Computed values

InGaSe2 (space group Imm2) by HSE06+D3 -> volume per atom 27.6 Å3/atom
Ba2Ga2SnGeSb6 (space group Pm) by r2SCAN meta-GGA -> volume per atom 32.9 Å3/atom
Ba2TaN3 (space group C2/c) by DFT (PBEsol) -> volume per atom 19.7 Å3/atom
MgMoO4 (space group P4/nbm) by SCAN+rVV10 -> volume per atom 10.5 Å3/atom [expt.: MgMoO4 (C2/m): volume 13.23 Å³/atom (293 K, diffraction)]
CuPS3 (space group C2/m) by DFT (PBEsol) -> volume per atom 20.3 Å3/atom
Ga4BiSb3 (space group P-43m) by DFT (PBEsol) -> volume per atom 29.3 Å3/atom
Ti6In2N (space group P-3m1) by r2SCAN meta-GGA -> volume per atom 16.2 Å3/atom
Ti2Te (space group I4/mmm) by r2SCAN meta-GGA -> volume per atom 18.2 Å3/atom
ScIrCoSn (space group F-43m) by DFT (PBEsol) -> volume per atom 15.6 Å3/atom
CsZnBr3 (space group C2/m) by PET-MAD-S 1.6 (machine-learned potential) -> volume per atom 36.3 Å3/atom
Ti4VGa5 (space group P4/mmm) by r2SCAN meta-GGA -> volume per atom 15.1 Å3/atom
ordered Mo0.5W0.5Pt2 (space group C2/m) by EAM (force field) -> volume per atom 15.7 Å3/atom
Si4CSn3 (space group P-4m2) by DFT (PBEsol) -> volume per atom 21.7 Å3/atom
ordered Sn0.5Si0.5 (space group P21) by MACE-MPA-0 (machine-learned potential) -> volume per atom 24.0 Å3/atom
Pd3CuIn2 (space group P4/mmm) by r2SCAN meta-GGA -> volume per atom 16.0 Å3/atom
Mg2Ir2Si (space group P4/mbm) by DFT (PBEsol) -> volume per atom 16.2 Å3/atom